Simulation summary

1. trigonal AsAlNSb (space group No. 156): GGA-PBE volume 21.2 Å³ per atom
2. tin diselenide (SnSe2), nanosheet, in-plane εxx = εyy = +6%: GGA-PBE (remark: without LO-TO splitting) highest zone-center phonon 223 cm⁻¹
3. GaAl3O6 (space group R3), -3% uniaxial strain along [0001], other dimensions held: GGA-PBE energy relative to the unstrained cell 11.29 meV/atom, uniaxial stress, positive in tension -12.98 GPa
4. SnGe3S4 (space group C2/m), on the lattice of SnGe3Se4: HSE calculated band gap 0.40 eV; vs measured: Ge0.75Sn0.25S (Pnma): band gap = 1.4 eV (nanostructure, diffuse reflectance)